Computed values

tetragonal HfZr$_{2}$TiO$_{8}$ (hafnium zirconium titanium oxide) in P$\bar{4}$2m was studied in HSE06, where its theoretical band gap equals 5.1 eV.
In experiments on undoped Ba2CaWO6 (I4/m), the band gap is 3.6 eV (powder, diffuse reflectance). Within HSEsol, neutral interstitial F (F$_{\mathrm{i}}$) in tetragonal Ba$_{2}$CaWO$_{6}$ (barium calcium tungsten oxide) in I4/m (30-atom cell) (remark: doubtful) is found to have a theoretical widest gap near the Fermi level of 3.125 eV.
A substitutional Ba impurity at the Y site (Ba$_{\mathrm{Y}}$) (site 2 of 2) in rhombohedral Y$_{2}$ScGaN$_{4}$ (yttrium scandium gallium nitride) in R3m (1 in 8) was studied in PBEsol, where its lattice constant a equals 3.317 Å, its lattice constant c equals 31.83 Å, its mean distance from the doped site to its 6 nearest neighbours equals 2.556 Å and its change in volume per atom equals 3.071 %.
Within LDA, the (101) surface plane of L10 PdPt (13.5 Å film) is found to have a theoretical band gap of 0.0 eV.
The (001) surface plane of orthorhombic RuNi$_{2}$Si$_{6}$ (ruthenium nickel silicide) in Immm (5.8 Å film) was studied in PBEsol, where its mean distance to the nearest neighbour equals 2.301 Å, its distance between the film's outermost nuclei equals 3.818 Å and its shortest distance between two atoms equals 2.283 Å.
A neutral Li interstitial in WSe2 in P63/mmc (under -4.5% of biaxial strain in the (0001) plane, 24-atom cell, Se-rich) was studied in PET-OMat-S+D3(BJ) (machine-learned potential), where its defect formation energy equals -0.5 eV.
The neutral Al vacancy (V$_{\mathrm{Al}}$) (next to 1 Al and 3 Te) in rhombohedral Al2 Se1 Te1 in R3m (52-atom cell) was studied in PBE+D3(BJ), where its mean outward shift of the defect site's first shell of neighbours equals -0.694 Å and its largest shift of a host atom equals 1.168 Å.
A (10-11) film of Te (about 10 Å thick, with Se for the outermost Te) was studied in PBEsol, where its electron affinity equals 4.8 eV.
monoclinic Al4 S1 Se3 in Cm was studied in LDA, where its theoretical widest gap near the Fermi level equals 1.145 eV and its theoretical gap between filled and empty levels equals 1.145 eV.
Within PET-OMat-S (machine-learned potential), cubic Ag1 Cl6 Cs1 In1 Rb1 in F$\bar{4}$3m (remark: doubtful: the cell and its end members may not have kept one structure) is found to have an energy of mixing from Cs2AgInCl6 and Rb2AgInCl6 in the Fm-3m structure of 0.549 meV/atom.
TaV3O8 in C2/m was studied in PBE, where its net moment equals 0.3 μB/atom.
Within PBEsol, neutral Ga on the In site (Ga$_{\mathrm{In}}$) in cubic Au-In-Ga compound AuInGa in F$\bar{4}$3m (24-atom cell) (remark: doubtful) is found to have a density of states within about 0.4 eV of the Fermi level of 0.306 states/eV per atom.
trigonal C1 N2 Zr3 in P$\bar{3}$m1 was studied in PBEsol, where its lattice constant a equals 3.253 Å and its lattice constant c equals 7.951 Å.
monoclinic Zr$_{3}$Ta$_{4}$C$_{7}$ (zirconium tantalum carbide) in C2/m was studied in r2SCAN, where its lattice constant a equals 14.06 Å, its lattice constant b equals 3.224 Å, its lattice constant c equals 7.917 Å and its β of the conventional cell equals 112.0 °.
Within PET-OMAD-S+D3(BJ) (machine-learned potential), CdI2-type MgI$_{2}$ is found to have a bulk modulus of 22 GPa.
Within PET-OMat-S+D3(BJ) (machine-learned potential), tetragonal S1 Te1 Zn2 in P$\bar{4}$m2 is found to have a volume of 24 Å³/atom.